Relaxed structures from a DFT study of InGaZnO4 (R3m) with W on 25% of the Zn sites (3.1×10²¹ cm⁻³); crystal with Ga and Zn in separate layers, periodic array of neutral dopants, at the undoped r2SCAN lattice

They can include metastable forms, forms that only their symmetry keeps from distorting, and reference structures, such as a clean host or a free molecule. Many lattices were held, and may come from another functional.

A doped cell (Ga4In4WZn3O16), relaxed in r2SCAN on the undoped crystal's lattice:
{"group": "R3m", "cell": {"a": 6.621, "c": 25.765}, "sites": [["Ga", "3a", 0, 0, 0.5684], ["Ga", "9b", 0.1691, 0.3383, 0.899], ["In", "3a", 0, 0, 0.7816], ["In", "9b", 0.1678, 0.3357, 0.1176], ["O", "3a", 0, 0, 0.076], ["O", "3a", 0, 0, 0.4933], ["O", "3a", 0, 0, 0.6457], ["O", "3a", 0, 0, 0.9108], ["O", "9b", 0.0007, 0.5004, 0.905], ["O", "9b", 0.0021, 0.501, 0.0764], ["O", "9b", 0.0042, 0.5021, 0.492], ["O", "9b", 0.1678, 0.3356, 0.98], ["W", "3a", 0, 0, 0.9949], ["Zn", "9b", 0.1695, 0.339, 0.3345]]}

A doped cell (4 Ga, 4 In, 16 O, 1 W and 3 Zn atoms, net moment 2.9 μB), relaxed in r2SCAN on the undoped crystal's lattice:
28
Lattice="-3.3106 5.7342 0 6.6213 0 0 0 -3.8228 -8.5883" pbc="T T T"
W 0 1.654 -8.527
O 3.311 -1.907 -8.08
O 0 -1.916 -8.011
O -1.778 0.989 -8.007
O 1.778 0.989 -8.007
O 0 1.836 -6.297
Ga 0 -1.895 -6.059
Ga 3.311 -1.914 -6.09
O 1.667 -0.943 -6.108
O 4.954 -0.943 -6.108
Ga -1.702 0.943 -5.965
Ga 1.702 0.943 -5.965
O 3.311 1.926 -6.01
O 1.643 0.956 -4.064
O 4.978 0.956 -4.064
O 0 3.772 -4.143
O 3.311 3.839 -4.126
In 1.65 -0.982 -3.067
In 4.971 -0.982 -3.067
In 0 1.915 -2.957
In 3.311 1.94 -3.033
O 0 -0.026 -1.994
O -1.673 2.876 -1.974
O 1.673 2.876 -1.974
O 3.311 0.013 -1.923
Zn 0 0.097 -0.078
Zn -1.629 2.876 -0.019
Zn 1.629 2.876 -0.019
